Computed values

La5LuIn2N2 (I4/mmm) / r²SCAN / softest optical mode frequency at q = 0 (negative if unstable) 32.56 cm⁻¹
Ti3Mo2Al (P4/mmm) / HSE06 / DOS near EF (about ±0.2 eV) 0.689 states/eV per atom
Cr3N (P6322), -3% biaxial strain in the (0001) plane / r²SCAN (remark: without LO-TO splitting) / ω_max(Γ) 729 cm⁻¹
In2TeS4 (C2/m), biaxially strained by -2.25% in the (001) plane, cell otherwise fixed / MACE-MPA-0+D3(BJ) (machine-learned potential) / softest optical mode frequency at q = 0 (negative if unstable) 39.94 cm⁻¹
MgY2N (P6_3/mmc) / PET-OMat-S (machine-learned potential) / formation energy per atom -0.9 eV per atom
RbNaHgF6 (P312) / SevenNet-0 (machine-learned potential) / volume 21 Å^3/atom
Mg2RuGa3 (R-3m), biaxial ε∥ = -2%, (0001) plane / PBEsol / DOS near EF (about ±0.2 eV) 0.371 states/eV per atom / strain energy per atom 7.759 meV/atom / mean in-plane normal stress in the tension-positive convention -3.968 GPa
NiTa7 (P4/mmm), lattice fixed to that of TiTa7 / HISS / DOS near EF (about ±0.2 eV) 0.688 states/eV per atom
RhPSe (P2_13) / r²SCAN / modulus of rigidity (Hill average) 104.5 GPa / polycrystalline Young's modulus (Hill) 257.1 GPa / elastic stiffness c11 346.1 GPa / elastic stiffness c12 65.21 GPa / elastic stiffness c44 85.62 GPa
ScHfIrAg (F-43m) / MACE-MPA-0 (machine-learned potential) / softest optical mode frequency at q = 0 (negative if unstable) 56.14 cm⁻¹
Cs2H6GeO6 (R-3) / r²SCAN / modulus of rigidity (Hill average) 6.13 GPa / polycrystalline Young's modulus (Hill) 16.58 GPa / elastic stiffness c11 37.59 GPa / elastic stiffness c12 20.06 GPa / elastic stiffness c13 15.74 GPa
Sc2GaAl2N5 (I-4m2) / r²SCAN / formation energy per atom -1.4 eV per atom
Mg3Zn2O5 (R-3m), under 2 GPa / PBEsol (remark: without LO-TO splitting) / ω_max(Γ) 654 cm⁻¹
Sc3O (R-3c) / LDA / formation energy per atom -1.7 eV per atom
Ag2CuIn (I4/mmm) / HSE06 / softest optical mode frequency at q = 0 (negative if unstable) 80.28 cm⁻¹
Ca5Se4Te (I4/m) / HSE06 / volume 27 Å^3/atom
Sc2SeTe (R-3m) / LDA / volume 21 Å^3/atom
sodium tetrathioantimonate (P-43m) / optB88-vdW / formation energy per atom -0.8 eV per atom
Pd4Au (C2/m) / r²SCAN / softest optical mode frequency at q = 0 (negative if unstable) 44.96 cm⁻¹
V3Mo5 (Im-3m) / r²SCAN / DOS near EF (about ±0.2 eV) 0.520 states/eV per atom
Na2HgBr3Cl (Cm) / PBEsol / formation energy per atom -1.2 eV per atom
Mn3CoSn8 (P422) / MACE-MPA-0 (machine-learned potential) / volume 20 Å^3/atom
VPd3Au2 (Cmmm) / r²SCAN (remark: not the ground state) / formation energy per atom -0.2 eV per atom
AgInSn (Amm2) / r2SCAN+SOC / DOS near EF (about ±0.2 eV) 0.371 states/eV per atom / mean Fermi speed 10.31 10⁵ m/s
LuNi4Al (F-43m) / r2SCAN+rVV10 / volume 13 Å^3/atom
FeSi (Pm-3m), +1% biaxial strain in the (110) plane / HSE12s (remark: without LO-TO splitting) / ω_max(Γ) 346 cm⁻¹ [expt.: unstrained FeSi (cubic B20, P213): highest zone-centre phonon = 436 cm⁻¹ (Raman scattering)]
La4Se3SCl4 (Pm), +2.4% biaxial strain in the (001) plane, other dimensions held / PBEsol / softest optical mode frequency at q = 0 (negative if unstable) 48.16 cm⁻¹
LiGaSSe (I2_12_12_1) / HSE06 / cell parameter a 5.654 angstrom / lattice parameter b 5.783 angstrom / lattice parameter c 10.59 angstrom / crystallographic density Dx 3.602 g cm⁻³ / mean distance to the closest neighbouring atom 2.363 angstrom / maximum first-shell bond length around gallium 2.405 angstrom
HfNbN2 (P6_3/mmc), lattice fixed to that of HfZrN2 / HSE06 (remark: doubtful) / DOS near EF (about ±0.2 eV) 0.470 states/eV per atom
Cs2LiYI6 (Fm-3m) / WC / volume 41 Å^3/atom
LiSrP (P-6m2), biaxial ε∥ = -2.4%, (11-20) plane / r²SCAN / strain energy per atom 9.354 meV/atom / mean in-plane normal stress in the tension-positive convention -2.907 GPa
ScNb2Al (P4/mmm) / PET-OMat-S (machine-learned potential) (remark: without LO-TO splitting) / ω_max(Γ) 329 cm⁻¹